Simulation summary

r2SCAN gives CaLa2RhO6 (R-3) (remark: without LO-TO splitting) a top zone-centre optical mode of 665 cm-1.
r2SCAN predicts that Ag2CuSn (Fm-3m) (remark: without LO-TO splitting) has a top zone-centre optical mode of 141 cm-1.
r2SCAN+D3(BJ) gives C20H12N4S4 (C2/c) (P = 2 GPa) (remark: without LO-TO splitting) a top zone-centre optical mode of 3272 cm-1.
Experimentally, PbS (Fm-3m) has a highest zone-centre phonon of 65.04 cm⁻¹ (300 K, zone-centre TO phonon). AM05 predicts that galena (PbS) (Fm-3m) (remark: without LO-TO splitting) has a top zone-centre optical mode of 62 cm-1.
PBEsol predicts that ZnY2SnN4 (I-42m) (remark: without LO-TO splitting) has a top zone-centre optical mode of 603 cm-1.
PET-OMat-S (machine-learned potential) predicts that RuCo (Pmma) (remark: without LO-TO splitting) has a top zone-centre optical mode of 254 cm-1.
MACE-MPA-0 (machine-learned potential) predicts that HfCo2P2 (I4/mmm) (remark: without LO-TO splitting) has a top zone-centre optical mode of 456 cm-1.
PET-OMat-S (machine-learned potential) predicts that MgPb2Zn3Te6 (Pmm2) (remark: without LO-TO splitting) has a top zone-centre optical mode of 263 cm-1.